Calculated properties

- PbLaCuS3 in Pnma: r2SCAN+rVV10 V/N 22 Å3/atom
- TaS₂I₂ in No. 2: HSE06+D3 theoretical min. direct gap 2.20 eV, density 6.21 g/cm3, decomposition energy (negative if stable) 19 meV/atom
- KLaS2 in R-3m: HSE theoretical bandgap energy 3.5 eV; vs lab value: KLaS2 (R-3m): band gap 3.82 eV (doped, band edge in photoluminescence excitation)
- GaAs doped to 10^19.6 cm⁻³ with carbon and heat-treated at 475 °C following growth at 475 °C in 10^−1 bar of hydrogen with the anion chemical potential a fraction 0.7 of the way from the anion-poor to the anion-rich limit: r2SCAN log₁₀ of the hole density in cm⁻³ 10.78, dopant chemical potential relative to saturation 1.83 eV
- lithium nitrate in No. 167: rev-vdW-DF2 net magnetization 0.0 Bohr magnetons per atom
- thallous arsenate in No. 173: r2SCAN+rVV10 density 7.93 g/cm3, decomposition energy (negative if stable) -79 meV/atom, E_coh per atom 3.89 eV atom⁻¹
- lithium lead zinc oxide Li₂PbZnO₄ in No. 10: r2SCAN+rVV10 density 6.98 g/cm3, decomposition energy (negative if stable) 40 meV/atom, E_coh per atom 4.03 eV atom⁻¹
- Mg-Hg compound MgHg₂ in No. 139: GGA-PBE net magnetization 0.0 Bohr magnetons per atom